Computed values

rhombohedral HgAl2Sb2O7 (R32, no. 155)
functional: r2SCAN meta-GGA
magnetic moment: 0.0 μ_B/atom

Sc6SbSe5 (C2/m)
functional: r2SCAN+rVV10
magnetic moment: 0.0 μ_B/atom

trigonal K2Fe4O7 (P-31m, no. 162)
functional: r2SCAN+U
magnetic moment: 0.0 μ_B/atom

monoclinic Na2MnTiS4 (P2/m, no. 10)
functional: HSE06 hybrid DFT
magnetic moment: 0.0 μ_B/atom

scheelite-type KRuO4
functional: r2SCAN meta-GGA
magnetic moment: 0.0 μ_B/atom

rhombohedral Cs2MnSn3O8 (R3m, no. 160)
functional: HSE06 hybrid DFT
magnetic moment: 0.0 μ_B/atom

wollastonite-type CaGeO3
functional: r2SCAN meta-GGA
magnetic moment: 0.0 μ_B/atom

tetragonal Sc3Au5 (P4/mmm, no. 123)
functional: r2SCAN meta-GGA
magnetic moment: 0.0 μ_B/atom

triclinic Ag2Mo2O7
functional: r2SCAN+U
magnetic moment: 0.0 μ_B/atom

orthorhombic Rb3LiPb4 (Cmcm, no. 63)
functional: r2SCAN meta-GGA
magnetic moment: 0.0 μ_B/atom

triclinic Pr2Mo4O15 (P-1, no. 2)
functional: r2SCAN meta-GGA
remark: 4f moments left out
magnetic moment: 0.0 μ_B/atom

LiScSi2O6 clinopyroxene (C2/c, no. 15)
functional: r2SCAN meta-GGA
magnetic moment: 0.0 μ_B/atom

monoclinic Ca2NdNbO6 (Pc, no. 7)
functional: r2SCAN meta-GGA
remark: 4f moments left out
magnetic moment: 0.0 μ_B/atom

rhombohedral Ca2Mn2Ni15 (R-3m, no. 166)
functional: r2SCAN meta-GGA
magnetic moment: 0.9 μ_B/atom

RbBiO2 (C2/c)
functional: r2SCAN meta-GGA
magnetic moment: 0.0 μ_B/atom

tetragonal CoGa2 (P4/mmm, no. 123)
functional: r2SCAN+rVV10
magnetic moment: 0.0 μ_B/atom

KRhCd3 (Imma)
functional: r2SCAN meta-GGA
magnetic moment: 0.0 μ_B/atom

trigonal SrCd2As2 (P-3m1, no. 164)
functional: r2SCAN meta-GGA
magnetic moment: 0.0 μ_B/atom

tetragonal TiPt5Be4 (P4/mmm, no. 123)
functional: r2SCAN meta-GGA
magnetic moment: 0.0 μ_B/atom

trigonal BaCoO2 (P3_121, no. 152)
functional: r2SCAN+U
magnetic moment: 0.0 μ_B/atom

cubic Nb3Cr3C (Fd-3m, no. 227)
functional: r2SCAN meta-GGA
magnetic moment: 0.0 μ_B/atom

Ca4YSe5 (R-3m)
functional: r2SCAN meta-GGA
magnetic moment: 0.0 μ_B/atom

monoclinic OsAsTe (P2_1/c, no. 14)
functional: r2SCAN meta-GGA
magnetic moment: 0.0 μ_B/atom

rhombohedral Ti2PSe2 (R-3m, no. 166)
functional: r2SCAN+rVV10
magnetic moment: 0.0 μ_B/atom

monoclinic Cu2GeS3 (Cc)
functional: r2SCAN+rVV10
magnetic moment: 0.0 μ_B/atom

tetragonal MnCoAl5 (P4/mmm, no. 123)
functional: r2SCAN meta-GGA
remark: the magnetic order is undecided
magnetic moment: 0.5 μ_B/atom

orthorhombic Sr2PdO3 (Immm, no. 71)
functional: r2SCAN+rVV10
magnetic moment: 0.0 μ_B/atom

tetragonal Li2MgSiSe4 (I-4, no. 82)
functional: r2SCAN meta-GGA
magnetic moment: 0.0 μ_B/atom

KFeO2 (Immm)
functional: r2SCAN+U
magnetic moment: 0.0 μ_B/atom

BiMnVO5 (P-1)
functional: r2SCAN+U
magnetic moment: 0.0 μ_B/atom

ScAuSi (P-6m2)
functional: r2SCAN meta-GGA
magnetic moment: 0.0 μ_B/atom

cubic ScNbFe4 (F-43m, no. 216)
functional: r2SCAN meta-GGA
magnetic moment: 1.2 μ_B/atom
expt.: Sc0.5Nb0.5Fe2 (alloy, P63/mmc): saturation moment per atom = 0.1433 μB (4 K, magnetometry)